{"formula": "orthorhombic VTa2NbO8", "sg": "Cmm2", "xc": "GGA-PBE", "a [Å]": 6.778, "unit cell dimension b [Å]": 6.850, "c [Å]": 6.049, "crystal density [g/cm3]": 7.494, "mean nearest-neighbour distance [Å]": 2.011, "mean separation ⟨d⟩ between tantalum and its 6 closest neighbors [Å]": 2.023}
{"formula": "tetragonal YBiSe2", "sg": "P4/mmm", "xc": "MACE-MPA-0 (machine-learned potential)", "energy relative to the composition-weighted average of BiSe and YSe in their Fm-3m forms [meV atom⁻¹]": 103.9}
{"formula": "monoclinic Hg6SeTe5", "sg": "Cm", "case": "(010)-oriented surface, film 13.7 angstroms in thickness", "xc": "DFT-LDA", "remark": "doubtful: it includes the strain energy of another functional's geometry", "surface energy σ [J/m2]": 0.27}
{"formula": "hexagonal HfN (hafnium nitride)", "sg": "P63/mmc", "xc": "WC", "remark": "doubtful: it includes the strain energy of another functional's geometry", "E_form [eV atom⁻¹]": -1.90, "observed": "HfN (Fm-3m): formation enthalpy = -373.6 kJ/mol (298.15 K)"}
{"formula": "monoclinic Hg3O2Cl2", "sg": "P21/c", "case": "(010)-oriented surface, film 10.6 angstroms in thickness", "xc": "GGA-PBE", "remark": "doubtful: the cells may differ in a second way, such as a distortion that only some of them made, so their differences needn't come from the stated change", "mean nearest-neighbour distance [Å]": 2.150, "slab thickness between the outermost nuclei [Å]": 13.02, "shortest interatomic contact [Å]": 2.005}
{"formula": "monoclinic ordered Zr0.5Ti0.5O2", "sg": "P2/c", "xc": "GGA-PBEsol", "calculated largest spacing between adjacent energy levels near the Fermi level [eV]": 2.820, "calculated HOMO-LUMO gap [eV]": 2.820, "observed": "Zr0.5Ti0.5O2 (alloy, Pbcn): band gap = 3.65 eV (diffuse reflectance at room temperature)"}
{"formula": "orthorhombic GaAl2P3", "sg": "Imm2", "case": "(010)-oriented surface, film 11.6 angstroms in thickness", "xc": "GGA-PBEsol", "ionization energy [eV]": 5.55}
{"formula": "orthorhombic ordered Sn0.375Ge0.625", "sg": "Pmc21", "xc": "GGA-PBEsol", "a [Å]": 4.247, "unit cell dimension b [Å]": 7.364, "c [Å]": 13.88}